Computed values

WNbS4 [P-6m2] (+4.5% isotropic strain within the (0001) plane) was studied in DFT-PBE, where its density of states within about 0.2 eV of the Fermi level equals 0.486 states/eV per atom.
Within DFT-r2SCAN, MoZrPI [Pmm2] is found to have a density of states within about 0.2 eV of the Fermi level of 0.484 states/eV per atom and a mean Fermi velocity of 3.241 10⁵ m/s.
Zr2TiVSi4 [Pmm2] (at 6 GPa) was studied in DFT-r2SCAN, where its density of states within about 0.2 eV of the Fermi level equals 0.459 states/eV per atom.
Pb2FeTaO6 [P4/mmm] was studied in LAK (remark: not the ground state), where its density of states within about 0.2 eV of the Fermi level equals 0.044 states/eV per atom, its spin polarisation near the Fermi level equals -35.02 % and its largest spin moment on one atom equals 4.192 μB. As measured, Pb2FeTaO6 (alloy, R3m) has an ordered moment of 3.08 μB (for Fe, 10 K, neutron powder diffraction).
bismuth antimonide (BiSb) [F-43m] was studied in PBE+D3, where its density of states within about 0.2 eV of the Fermi level equals 0.509 states/eV per atom and its energy relative to the R3m structure equals 314.3 meV/atom.
AlCo2Si2 [P-3m1] was studied in DFT (LDA), where its density of states within about 0.2 eV of the Fermi level equals 0.301 states/eV per atom.
NbSrO3 [P4/mbm] (at the lattice parameters of SrRuO3) was studied in DFT (LDA), where its density of states within about 0.2 eV of the Fermi level equals 0.229 states/eV per atom.
Within DFT-PBE, GeSi3C3Sn [Pmm2] (+3% uniaxial strain along [100]) is found to have a density of states within about 0.2 eV of the Fermi level of 0.147 states/eV per atom and a uniaxial stress, positive in tension of 7.313 GPa.
Within DFT-PBE, a 2D sheet of nickel monoxide (NiO) (+2% equibiaxial in-plane strain) (remark: doubtful) is found to have a density of states within about 0.2 eV of the Fermi level of 0.708 states/eV per atom.
Fe3Co2Ni [P-3m1] was studied in DFT-PBEsol, where its density of states within about 0.2 eV of the Fermi level equals 1.202 states/eV per atom, its spin polarisation near the Fermi level equals -74.73 % and its largest spin moment on one atom equals 2.731 μB.
CoSn2 [I4/mcm] was studied in DFT-PBEsol, where its density of states within about 0.2 eV of the Fermi level equals 0.499 states/eV per atom, its Drude plasma energy (mean over directions) equals 4.527 eV, its Drude plasma energy (along c) equals 3.705 eV, its resistivity times mean free path, ρλ (mean over directions) equals 13.85 10⁻¹⁶ Ω m², its resistivity times mean free path, ρλ (in the basal plane) equals 12.03 10⁻¹⁶ Ω m² and its resistivity times mean free path, ρλ (along c) equals 19.82 10⁻¹⁶ Ω m².
Within DFT-PBEsol, Pb2FeTaSi2 [C2/m] is found to have a density of states within about 0.2 eV of the Fermi level of 0.594 states/eV per atom, a spin polarisation near the Fermi level of -25.14 % and a largest spin moment on one atom of 2.433 μB.
KSn2 [Fd-3m] was studied in DFT-r2SCAN (remark: doubtful), where its density of states within about 0.2 eV of the Fermi level equals 0.891 states/eV per atom.
AgInBr4 [P3m1] was studied in optB88-vdW, where its density of states within about 0.2 eV of the Fermi level equals 0.923 states/eV per atom.
Sn2GeO2 [I-4m2] was studied in PBE+D3(BJ) (remark: doubtful), where its density of states within about 0.2 eV of the Fermi level equals 0.306 states/eV per atom.
Within r2SCAN+D3(BJ), SbGaSe2Te [C2/m] (+1% isotropic strain within the (100) plane) is found to have a density of states within about 0.2 eV of the Fermi level of 0.263 states/eV per atom and a mean in-plane stress, positive in tension of 0.866 GPa.
Ti2Hf2C3N [R3m] (pressure: 12 GPa) was studied in DFT-PBEsol, where its density of states within about 0.2 eV of the Fermi level equals 0.180 states/eV per atom.
VBiSe4 [P-6m2] was studied in DFT (LDA), where its density of states within about 0.2 eV of the Fermi level equals 0.618 states/eV per atom, its spin polarisation near the Fermi level equals -24.86 % and its largest spin moment on one atom equals 0.869 μB.
Within DFT-PBE, NiFe3 [Pm-3m] (at the lattice parameters of Fe3Pd) is found to have a density of states within about 0.2 eV of the Fermi level of 1.284 states/eV per atom, a mean Fermi velocity of 2.675 10⁵ m/s, a spin polarisation near the Fermi level of -74.61 % and a largest spin moment on one atom of 2.720 μB.
Ni3PtCo3Cu [P-4m2] was studied in DFT-PBEsol, where its density of states within about 0.2 eV of the Fermi level equals 1.150 states/eV per atom, its spin polarisation near the Fermi level equals -68.54 % and its largest spin moment on one atom equals 1.772 μB.
Within vdW-DF-cx, Ga6WZr [C2/m] (+2% (010) biaxial strain, out-of-plane dimension fixed) is found to have a density of states within about 0.2 eV of the Fermi level of 0.355 states/eV per atom.
Nb2TaP3 [Amm2] was studied in r2SCAN+rVV10, where its density of states within about 0.2 eV of the Fermi level equals 0.165 states/eV per atom.
GaIrCu2 [Fm-3m] was studied in DFT (LDA), where its density of states within about 0.2 eV of the Fermi level equals 0.450 states/eV per atom and its mean Fermi velocity equals 6.820 10⁵ m/s.
In2ScSb2As [P-6m2] was studied in DFT (LDA) (remark: doubtful), where its density of states within about 0.2 eV of the Fermi level equals 0.099 states/eV per atom.
Within DFT-r2SCAN, tin(II) sulfide (SnS) [P63/mmc] is found to have a density of states within about 0.2 eV of the Fermi level of 0.171 states/eV per atom and a mean Fermi velocity of 6.418 10⁵ m/s.
Within DFT-r2SCAN, VCrO3 [R3c] is found to have a density of states within about 0.2 eV of the Fermi level of 0.276 states/eV per atom, a spin polarisation near the Fermi level of -100 % and a largest spin moment on one atom of 2.283 μB.
Within r2SCAN+rVV10, CuPt2 [I4/mmm] is found to have a density of states within about 0.2 eV of the Fermi level of 1.125 states/eV per atom and a mean Fermi velocity of 3.727 10⁵ m/s.
titanium monosilicide (TiSi) [Cmmm] (+2% axial strain in the [001] direction) was studied in DFT-PBEsol, where its density of states within about 0.2 eV of the Fermi level equals 0.562 states/eV per atom, its mean Fermi velocity equals 4.656 10⁵ m/s, its energy relative to the unstrained cell equals 2.889 meV/atom and its uniaxial stress, positive in tension equals 3.490 GPa.
Within DFT-PBEsol, a 2D sheet of titanium diselenide (TiSe2) (-2% equibiaxial in-plane strain) is found to have a density of states within about 0.2 eV of the Fermi level of 0.344 states/eV per atom, an energy relative to the unstrained cell of 7.171 meV/atom and a mean in-plane stress, positive in tension of -1.772 N/m.
Within DFT (LDA), L12 scandium trialuminide [Pm-3m] (pressure: 4 GPa) is found to have a density of states within about 0.2 eV of the Fermi level of 0.321 states/eV per atom and a mean Fermi velocity of 7.250 10⁵ m/s.
Within SCAN, α-scandium is found to have a density of states within about 0.2 eV of the Fermi level of 1.941 states/eV per atom.
Within r2SCAN+D3(BJ), magnesium silicon phosphide (MgSiP2) [P3m1] (at the lattice parameters of MgSiAs2) is found to have a density of states within about 0.2 eV of the Fermi level of 0.109 states/eV per atom.